tetragonal rutile tin(IV) oxide, (001) biaxial strain, ε∥ = +1.5%, ε⊥ = 0; DFT (PBEsol); me* 0.14 m_0; vs experimental value: unstrained SnO2 (P42/mnm): electron mass 0.3 m_e (density-of-states)
monoclinic AlGaInP3 (Cm); DFT (PBE); me* 0.12 m_0
tetragonal NiCoFe2 (P4/mmm); EAM (force field); GH 45.84 GPa; E_VRH 124.1 GPa; second-order elastic constant C11 154.7 GPa; second-order elastic constant C12 136.0 GPa; second-order elastic constant C13 129.5 GPa; second-order elastic constant C33 168.5 GPa
α-Sr3P2O8 (R-3m); PBE0@PBE; calculated band gap 8.3 eV
Nb3Co (Pm-3n); r2SCAN meta-GGA; calculated band gap 0.0 eV
monoclinic Sn2CSi5 (Pm); GFN1-xTB (tight binding); lowest zone-centre optic mode frequency (negative when imaginary) 13.79 cm⁻¹
monoclinic Ga5InTe6 (Cm); DFT-LDA (remark: doubtful: the gap is so narrow that the bands may be inverted); hole eff. mass (directional harmonic avg.) 0.123 m_0
tetragonal CdPd2Gd2 (P4/mbm); PBE+U; net magnetic moment μ 3.0 μ_B/atom
Sc2GeHfO7 (Cm), +1% biaxial strain in the (001) plane; r2SCAN meta-GGA; cell parameter a 6.668 Å; lattice constant b 8.877 Å; unit-cell edge length c 5.193 Å; density 5.007 g/cm3; average nearest-neighbour interatomic distance 1.880 Å; minimum first-shell distance around Ge 1.727 Å
triclinic CrK2I6O18 (P-1); PBE+U; volume per atom 16 Å^3/atom
willemite-II trisilicon tetranitride (I-43d), +2% strain along [001], no Poisson relaxation; r2SCAN meta-GGA; calculated minimum direct band gap 4.732 eV; vs experimental value: unstrained Si3N4 (cubic spinel, Fd-3m): band gap 4.8 eV (powder, soft X-ray absorption and emission spectroscopy)
PtNiSi2 (Pmn21), +1% uniaxial strain along [100]; DFT (PBEsol); volume per atom 13 Å^3/atom